Nb2CN (space group R-3m, #166), -0.75% biaxial strain in the (0001) plane; PBEsol; average volume per atom 10.7 Å³/atom
dhcp aluminum, +3% biaxial strain in the (0001) plane; PBEsol; strain perpendicular to the (0001) plane -2.837 %
cubic antiperovskite Ba3NAs; PBE+D3(BJ); average volume per atom 32.4 Å³/atom
wurtzite gallium(III) nitride, +1% uniaxial strain along [1-100]; PBE (remark: without LO-TO splitting); top zone-centre optical mode 651 cm^-1 [measured: unstrained GaN (P63mc): highest zone-centre phonon = 692 cm⁻¹ (300 K, inelastic x-ray scattering)]
RbLaMn4As4 (space group C2/m), +2.25% shear strain between [010] and [001]; MACE-MPA-0 (machine-learned potential); ΔE vs. the undeformed cell 1.292 meV/atom; shearing stress 0.938 GPa
silicon carbide (space group P6_3mc, #186), +0.5% biaxial strain in the (0001) plane; PBEsol; strain perpendicular to the (0001) plane -0.104 %
K2AgCoF6 (space group Fm-3m), +0.5% biaxial strain in the (001) plane; PBE; density ρ 3.778 g/cm3
Al4TeSe2S (space group P3m1, #156); PBE+D3(BJ); electron band mass 0.46 m₀
Pt2Sr3O7 (space group C2/m, #12); PBEsol (remark: doubtful); cell parameter a 5.449 Å; lattice parameter b 5.733 Å
AlB2N3 (space group Fmm2, #42); LAK; reciprocal of the direction-averaged inverse hole effective mass 1.127 m₀
calcium sulphate (space group F-43m, #216), +1% uniaxial strain along [111]; PBE; ΔE vs. the undeformed cell 0.136 meV/atom; applied uniaxial stress (σ > 0 for tension) 0.252 GPa
Zr2LaKO6 (space group Pmm2, #25); MACE-MPA-0 (machine-learned potential) (remark: without LO-TO splitting); top zone-centre optical mode 749 cm^-1
ordered In0.2Ga0.8As (space group I-4m2, #119); revPBE+D3(BJ); ΔE_f -0.24 eV per atom
VWO4 (space group Cmmm, #65), spins alternating (010) planes; PBE; mean density of states in a window of roughly ±0.4 eV centred on E_F 0.539 states/eV per atom; highest spin magnetic moment among all atomic sites 1.267 μ_B; energy difference E − E_FM (reference initialized as FM) 37.61 meV per V atom
GaInSeTe (space group Pbcm, #57); PBEsol; ΔE relative to the Ima2 configuration 0.241 meV/atom
FeSr2TeO6 (space group I4/m, #87); PBEsol; net spin moment 0.41 Bohr magnetons per atom
chalcopyrite AgGaS2 (space group I-42d); PBEsol (remark: without LO-TO splitting); top zone-centre optical mode 352 cm^-1 [measured: highest zone-centre phonon = 368.3 cm⁻¹ (E(TO) mode)]
Mn2Te3 (space group R-3c, #167), +1.6% biaxial strain in the (0001) plane, other dimensions held; PBEsol (remark: doubtful); largest Te–ligand distance in the first coordination shell 2.672 Å
ordered Cd0.75Hg0.25Te (space group Cm, #8), -1.5% biaxial strain in the (010) plane, other dimensions held; PET-OMAD-S (machine-learned potential); ΔE vs. the undeformed cell 4.473 meV/atom; mean in-plane stress (negative in compression) -1.437 GPa
AgGaSeTe (space group Cc), -1.2% biaxial strain in the (001) plane; HSE06@PBE; calculated direct band gap 1.169 eV
ordered SnS1.25Se0.75 (space group R3m, #160); GLLB-SC; electron band mass 0.39 m₀
Sn3HfO8 (space group C2/m, #12); PBE; average volume per atom 12.6 Å³/atom
trigonal selenium, -3% uniaxial strain along [1-100]; r2SCAN; calculated direct band gap 0.591 eV [measured: unstrained Se (P3221): smallest direct gap = 1.95 eV (at an unstated temperature)]
NbHfBa2O6 (space group P4/mmm, #123); MACE-MPA-0 (machine-learned potential) (remark: without LO-TO splitting); top zone-centre optical mode 627 cm^-1
zinc-blende GaSb (space group F-43m); PBE (remark: doubtful: the gap is so narrow that the bands may be crossed or inverted); calculated direct band gap 0.060 eV [measured: band gap = 0.72 eV (zinc blende, 300 K, optical absorption)]
Sc4In2N3Sb3 (space group P3m1, #156), on the lattice of In2Al4N3Sb3; rVV10; mean density of states in a window of roughly ±0.4 eV centred on E_F 0.401 states/eV per atom
In2CoF4 (space group I4/mmm); LDA; net spin moment 0.43 Bohr magnetons per atom
Ta2LiKO6 (space group R32, #155); HSE06@PBE; calculated band gap 4.38 eV
layered perovskite MoSr2O4, +3% biaxial strain in the (001) plane, other dimensions held; PBEsol (remark: doubtful); ΔE vs. the undeformed cell 26.43 meV/atom
Mo2WNb2 (space group R-3m, #166); PET-OMAD-S (machine-learned potential); ΔE_f -0.07 eV per atom
Al2NiNb (space group I-4m2, #119), on the lattice of NbRuAl2; PBEsol; average nearest-neighbor distance 2.754 Å; average of the 12 shortest interatomic distances from the Ni site 2.766 Å
Ti4Al2CP (space group P-3m1); PBEsol; D(E_F) 0.575 states/eV per atom